Computed values

GGA-PBEsol gives beta-HgS (space group F-43m) (+2% biaxial strain in the (001) plane) a lowest optical phonon at the zone centre (negative if imaginary) of 156.2 cm⁻¹.
PET-MAD-S 1.6 (machine-learned potential) predicts that K3H2F (space group P-3m1) has a lowest optical phonon at the zone centre (negative if imaginary) of 81.19 cm⁻¹.
r²SCAN gives Mn3Ni2 (space group P4/mmm) a density of states within about 0.2 eV of the Fermi level of 0.492 states/eV per atom, a spin polarisation near the Fermi level of -36.43 % and a largest spin moment on one atom of 3.839 μB.
GGA-PBEsol gives tetragonal zinc indium selenide (space group P-42m) (remark: doubtful) a mean electronic relative permittivity of 8.294, a mean lattice thermal conductivity at 300 K of 5.207 W/(m K), a lattice thermal conductivity across the c axis at 300 K of 5.241 W/(m K), a lattice thermal conductivity along the c axis at 300 K of 5.138 W/(m K), a mean lattice thermal conductivity at 300 K with a single isotope of each element of 5.317 W/(m K) and a long-wavelength refractive index (mean over directions) of 2.880. In the lab, ZnIn2Se4 (I-4) shows an electronic permittivity of 6.84 (film, nanostructure, transmittance and reflectance).
DFT-LDA predicts that monoclinic Rb2LaBiTeS3 (space group Pm) (remark: doubtful) has an electron effective mass of 0.25 electron masses.
SevenNet-l3i5 (machine-learned potential) predicts that Mg6AgSn (space group P4/mmm) has a bulk modulus of 44 GPa.
PET-OMat-S (machine-learned potential) gives LiInTe2 (space group P-3m1) (-1.5% uniaxial strain along [11-20]) a volume of 27.8 Å³ per atom.
GGA-PBEsol predicts that trigonal CV2 (space group P-3m1) (shear strain of +5.4% between the [0001] and [1-100] directions) (remark: without LO-TO splitting) has a highest zone-center phonon of 716 cm⁻¹.
PBEsol+SOC gives WV3N4 (space group Cmm2) a density of states within about 0.2 eV of the Fermi level of 0.329 states/eV per atom.
PBEsol+D3(BJ)+SOC gives orthorhombic monochlorogermane (space group Cmc21) (4 GPa) a volume of 11.8 Å³ per atom.
MACE-MPA-0 (machine-learned potential) predicts that tetragonal Sr2K2NiO2Se2 (space group I4/mmm) has a volume of 22.6 Å³ per atom.
MACE-MPA-0 (machine-learned potential) predicts that tetragonal BaNbNO2 (space group P4mm) has a formation energy of -2.28 eV per atom.
DFT-LDA predicts that cubic CuSn2 (space group Fm-3m) (remark: doubtful) has a density of states within about 0.2 eV of the Fermi level of 0.508 states/eV per atom and a mean Fermi velocity of 10.70 10⁵ m/s.
HSE gives tetragonal B4P2BiSb (space group P-4m2) an elastic Debye temperature of 574.9 K.
SCAN gives cubic Au3Rh (space group Pm-3m) (remark: doubtful: it includes the strain energy of another functional's geometry) a formation energy of 0.15 eV per atom.
WC gives monoclinic ordered BaZn0.5Cd1.5O3 (space group C2) an electron effective mass of 0.23 electron masses.